Simulation summary

LiLuO2 (lithium lutetium oxide) [#141] / r2SCAN / calculated band gap 4.72 eV
Zn4S2SeTe [#39] / AK13 / mean electron mass 0.24 electron masses
AlIn4N3As2 [#8], ε_[010] = +2%, uniaxial / r2SCAN / density of states within about 0.2 eV of the Fermi level 0.051 states/eV per atom / energy relative to the unstrained cell 2.375 meV/atom / uniaxial stress, positive in tension 2.120 GPa
Pb7Se3Te4 [R-3m], R-3m order with 29% unlike pairs / r2SCAN / energy of formation -0.58 eV per atom
NiPt [Amm2], +0.5% uniaxial strain along [001] / PBEsol / reflectance at 589 nm 69.85 % / refractive index at 589 nm 2.448 / extinction coefficient at 589 nm 4.537 / refractive index at 193 nm 1.417 / extinction coefficient at 193 nm 1.582
LiH3N3C3Se3Cl [#160], under an applied pressure of 8 GPa / PET-OMat-S+D3(BJ) (machine-learned potential) / volume 14.0 Å³ per atom
Ti3NiS6 (titanium nickel sulfide) [#148] / PBEsol / volume 16.0 Å³ per atom [measured: volume = 16.95 Å³/atom (diffraction)]
SrB2PtO6 [#148], (0001) plane strained biaxially by -1.2% / PBEsol / volume 11.4 Å³ per atom
TaYMgBaO6 [#216] / HSE06 / calculated smallest direct gap 4.546 eV
Ca2ZrO2Se2 [I4/mmm] / mBEEF / hole mass (harmonic mean over directions) 0.503 m_e
intermetallic TiVRh [#13], under an applied pressure of 10 GPa / PET-MAD-S 1.6 (machine-learned potential) / volume 13.6 Å³ per atom
U2AsN2 [#164] / r2SCAN / net moment 0.60 μB per atom
L10 PtCo [#123], (001) plane strained biaxially by -0.75% / OFR2 / density of states within about 0.2 eV of the Fermi level 0.878 states/eV per atom / mean Fermi velocity 4.257 10⁵ m/s / spin polarisation near the Fermi level -57.94 % / largest spin moment on one atom 1.898 μB / mean in-plane stress, positive in tension -3.235 GPa [measured: PtCo (P4/mmm): ordered moment = 1.7 μB (for Co, on a powder)]
double perovskite PtNiLa2O6, ↑↓↑↓ spin stacking of (001) planes / BEEF-vdW / net moment 0.00 μB per atom
Ga4Cu2S6IBr [#1], under an applied pressure of 6 GPa / PBEsol / mean electron mass 0.24 electron masses
intermetallic Fe14CoPb [#65] / r2SCAN / net moment 2.38 μB per atom
intermetallic RuNiCoGa [#216] / LDA / energy of formation -0.05 eV per atom
Ga2BaB2S7 [#155] / PBEsol / energy of formation -0.71 eV per atom
CdFeC2O6 [R-3] / r2SCAN / net moment 0.40 μB per atom
intermetallic Ca4PtAg [#15] / r2SCAN / density of states within about 0.4 eV of the Fermi level 0.597 states/eV per atom
LiSrTeF [#129] / PBEsol / lowest optical phonon at the zone centre (negative if imaginary) 76.11 cm⁻¹
1T-TaS2 [P-3m1], -1.5% uniaxial strain along [11-20] / r2SCAN+D3(BJ) / calculated band gap 0.00 eV
C7H4Cl2O [#4], (001) plane strained biaxially by -3% / HSE06+D3 / volume 12.6 Å³ per atom [measured: unstrained C7H4Cl2O (P21): volume = 12.56 Å³/atom (120 K, diffraction)]
Pb3Mg2Se3S2 [#44] / PBEsol / mean electron mass 0.24 electron masses